Calculated properties

LaCo2Al2B (P4/mmm); PET-OMat-S (machine-learned potential); volume per atom: 15 Å³/atom
HfSeTe (P3m1), 6 GPa; HSE06+D3(BJ); volume per atom: 23 Å³/atom
CuTaZn2 (P4/mmm); r²SCAN; intrinsic resistivity at 300 K: 9 μΩ·cm
1T-hafnium diselenide (P-3m1), 3 GPa; rev-vdW-DF2; volume per atom: 23 Å³/atom
Cd4Se5Sn (Imm2); r²SCAN+D3(BJ); theoretical direct gap E_g,dir: 1.618 eV
BaPtSe6 (P-1); r²SCAN (remark: without LO-TO splitting); highest Γ-point phonon frequency: 267 cm-1
BaNNd3 (Pm-3m); HISS; theoretical band-gap energy: 0.0 eV
Al2MgO6Zn2 (R3m); r²SCAN; total (electronic + ionic) dielectric constant: 10
T′-phase lanthanum cuprate, (100) in-plane biaxial strain of -1.5%; LDA; theoretical band-gap energy: 0.0 eV
BaGa2SeSTe2 (Ama2); PET-MAD-S 1.6 (machine-learned potential); speed of sound (shear waves, polycrystal): 1.797 km/s; Debye temperature from elastic constants: 187.2 K
Zr2InAl (P4/mmm); LDA; formation energy: -0.5 eV/atom
ordered Zr0.5Ti0.5SeTe (P3m1), uniaxial strain ∥ [11-20]: +0.5%; OFR2; theoretical band-gap energy: 0.0 eV
silicon carbide (P-6m2), uniaxial strain ∥ [11-20]: -1%; HSE06; theoretical direct gap E_g,dir: 2.838 eV [measured: unstrained SiC (cubic, F-43m): smallest direct gap = 6.0 eV (300 K)]
CaMnO8S2 (C2/m); MACE-MPA-0 (machine-learned potential); volume per atom: 14 Å³/atom
Cu3S3SeTa (R3m); r²SCAN; volume per atom: 21 Å³/atom
CoInSc2 (P4/mmm); r²SCAN; N(E) within ~0.2 eV of E_F: 0.427 states/eV per atom; Fermi-surface average of v_F: 4.690 10⁵ m/s; spin polarization around the Fermi energy: -2.35 %; largest single-site spin moment (m_max): 1.550 Bohr magnetons
Cu2InY2 (Immm), at the lattice parameters of Y2Ir2In; r²SCAN; N(E) within ~0.2 eV of E_F: 0.727 states/eV per atom; Drude plasma energy ħω_p averaged over directions: 4.105 eV; ⟨ρλ⟩ (orientational average): 14.50 10⁻¹⁶ Ω m²
C2SiTi (P-4m2), uniaxial strain ∥ [110]: -1%; HSE06; theoretical band-gap energy: 1.6 eV
CaMg7 (P-6m2); HSE06; theoretical band-gap energy: 0.0 eV
C3VW2 (Cm); optPBE-vdW; volume per atom: 10 Å³/atom
orthorhombic LaInO3 (Pnma); SevenNet-0 (machine-learned potential); volume per atom: 14 Å³/atom [measured: volume = 13.97 Å³/atom (295 K, diffraction)]
YSc2InN4 (P4/mmm), -1% biaxial strain in the (001) plane; PBEsol; theoretical band-gap energy: 0.4 eV
AgCl6KSn (P312); PBEsol; C33: 13.15 GPa; C44: 6.07 GPa; Hill-averaged Poisson ratio: 0.352; longitudinal wave velocity of the polycrystalline aggregate: 2.652 km/s; speed of sound (shear waves, polycrystal): 1.266 km/s; Debye temperature from elastic constants: 137.2 K
CSi5 (Imm2); LDA (remark: doubtful: it includes the strain energy of another functional's geometry); formation energy: 0.1 eV/atom
Cu2HgSnTe4 (I-42m); PBEsol; volume per atom: 29 Å³/atom
CdPbSe2 (P-4m2); MN15-L; electron effective mass m*: 0.59 mₑ
IrNaSSe (R3m); r²SCAN; volume per atom: 23 Å³/atom
Mg4RhNi (I422); OFR2; formation energy: -0.2 eV/atom
BGa2InP4 (R3m), +1% biaxial strain in (0001), no Poisson relaxation; GFN1-xTB (tight binding); softest optical mode frequency at q = 0 (negative if unstable): 45.97 cm-1
CdCu4O6Sr (Pmm2); MACE-MPA-0 (machine-learned potential); volume per atom: 13 Å³/atom
NPY10 (P2/m), (001) in-plane biaxial strain of +2%; r²SCAN; softest optical mode frequency at q = 0 (negative if unstable): 32.88 cm-1
BGaIn4Sb6 (C222); PET-OMat-S (machine-learned potential); bulk modulus B_0: 43 GPa